First-principles data

Q: What does a fit to the RPA's screening (on r²SCAN's bands) give for Ag4SeS [Amm2]?
A: The screening parameter is 1.26 Å⁻¹.

Task: estimate the r²SCAN+rVV10 result for KCu8Se8 [P-3m1].
Answer: cell volume per atom 20 Å^3/atom

Task: estimate the the Bethe-Salpeter equation (on r²SCAN's bands) result for SrMgH2F2 [Cmc21].
Answer: BSE binding energy of the lowest singlet exciton 0.876 eV, E(first bright exciton) − E(S_1) 770 meV, energy of the first non-dark singlet exciton relative to the lowest singlet 0.000 meV and singlet–triplet exchange splitting of the lowest exciton 276.0 meV

Task: estimate the DFT-PBEsol result for BaLa2ZnO5 [I4/mcm].
Answer: high-frequency dielectric constant ε_∞ 4.91, frequency of the softest optical mode at the Brillouin-zone center 65 cm-1, wavenumber of the highest vibrational mode at the Brillouin zone center with TO–LO splitting 622 cm-1 and average frequency of the IR-active modes 143 cm-1

Q: What does an optimally tuned hybrid (PBE-based) give for Na2CdZnF6 [R3]?
A: The tuned amount of Fock exchange in the short range is 43.2 % and the Wannier spread Ω of the orbital used for tuning is 0.70 Å².

Task: estimate the DD-r²SCANH with spin-orbit coupling result for RbMo2SbO8 [P2/c].
Answer: theoretical bandgap 4.8 eV

Q: What does DD-r²SCANH with spin-orbit coupling give for Cs2BeSiS4 [C2]?
A: The E_g^dir − E_g (DD-r2SCANH) is 0.23 eV.

Task: estimate the DFT-r2SCAN result for AlTaO4 [Pbcn].
Answer: cell volume per atom 10 Å^3/atom
Measurements on it find a volume of 10.06 Å³/atom (diffraction).

Task: estimate the r²SCAN+rVV10 result for Ba2OBr2 [Ibam].
Answer: ρ 4.83 g/cm3, signed distance to the hull of all other phases (positive above) -29 meV atom⁻¹ and energy of cohesion 4.80 eV atom⁻¹

Q: What does DFT-r2SCAN give for ThGeSe [I4/mmm]?
A: The formation energy from the elements is -1.4 eV atom⁻¹.

Q: What does DFT-HSE06 give for NaAlSe2 [I4/mcm]?
A: The theoretical smallest direct band-gap energy E_g,dir is 3.50 eV, the ρ is 3.73 g/cm3 and the signed distance to the hull of all other phases (positive above) is 28 meV atom⁻¹.

Q: What does DFT-PBEsol give for Hf3N2S [P-6m2]?
A: The electrical resistivity of a square nanowire 8 nm wide at 300 K is 29.2 micro-ohm cm.

Q: What does DFT-r2SCAN give for Lu4S5 (lutetium sulfide) [I4/m]?
A: The ρ is 7.45 g/cm3, the signed distance to the hull of all other phases (positive above) is 5 meV atom⁻¹, the energy of cohesion is 5.82 eV atom⁻¹ and the density of states at the Fermi level is 0.28 per eV per atom.

Q: What does GW (G0W0@r²SCAN) give for LiSrN (lithium strontium nitride) [P4/nmm] (start: r²SCAN)?
A: The theoretical bandgap is 2.0 eV.

Q: What does r²SCAN+rVV10 give for Hf3Zr9O4 (hafnium zirconium oxide) [R32]?
A: The theoretical bandgap is 0.0 eV.

Task: estimate the DFT-r2SCAN result for Th3C2N [P-3m1].
Answer: net magnetic moment μ 0.0 μB/atom

Q: What does r²SCAN, from the Fermi surface give for Ti2Re [P-3m1]?
A: The mean intraband plasma frequency is 4.40 eV.

Task: estimate the r²SCAN+rVV10 result for KSnSb (potassium tin antimonide) [R3m].
Answer: theoretical bandgap 0.6 eV
Experiment gives KSnSb (P63mc) an optical gap of 0.54 eV (from a Tauc plot for an indirect gap, at an unstated temperature, by diffuse reflectance).

Q: What does DFT-r2SCAN give for rock-salt vanadium(IV) carbide?
A: The formation energy from the elements is -0.5 eV atom⁻¹.
Measurements on VC (Fm-3m) find a formation enthalpy of -100.9 kJ/mol (NaCl type).

Q: What does r²SCAN+rVV10 give for HfZrBr4Cl2 [C2/m]?
A: The cell volume per atom is 29 Å^3/atom.

Task: estimate the DD-r²SCANH result for chlorine(IV) oxide [P-1].
Answer: E_g^dir − E_g (DD-r2SCANH) 0.41 eV

Q: What does DFT-HSE06 give for CaB2S4 [R-3]?
A: The cell volume per atom is 21 Å^3/atom.

Q: What does DFT-PBEsol give for La2CeO5 (lanthanum cerium oxide) [R-3m] (temperature: 300)?
A: The phonon thermal conductivity κ_ph in the best heat-conducting direction at 300 K (Boltzmann transport, PBEsol functional) is 4.74 W/m-K, the phonon thermal conductivity κ_ph in the direction where it is lowest, from the Boltzmann equation with the PBEsol functional at 300 K is 3.63 W/m-K, the lattice thermal conductivity anisotropy κ_max/κ_min at 300 K (PBEsol, BTE) is 1.30, the directionally averaged isotopically pure lattice thermal conductivity κ_lat at 300 K from the Boltzmann transport equation with the PBEsol functional is 4.37 W/m-K, the PBEsol average phonon linewidth normalized by frequency at 300 K is 3.1 % and the κ_C/(κ_P + κ_C) at T = 300 K (PBEsol phonon BTE) is 9 %.

Task: estimate the Boltzmann equation in PET-MAD (on a structure that the potential relaxed and DFT didn't) result for tetragonal zinc(II) fluoride (temperature: 300).
Answer: isotropic average of the lattice thermal conductivity κ_l at 300 K from MLP-based BTE calculations 7.20 W/m-K, lattice thermal conductivity (LTC) along the highest-LTC direction, MLFF-based BTE, 300 K 8.70 W/m-K, lattice thermal conductivity along the least conductive direction at 300 K (BTE, machine-learned potential) 6.50 W/m-K, ratio of maximum to minimum directional lattice thermal conductivity at 300 K from the Boltzmann transport equation with a machine learning interatomic potential 1.34, isotopically pure mean κ_L at 300 K (MLIP, BTE) 7.30 W/m-K and phonon ⟨Γ/ω⟩ at 300 K (MLIP, BTE) 3.5 %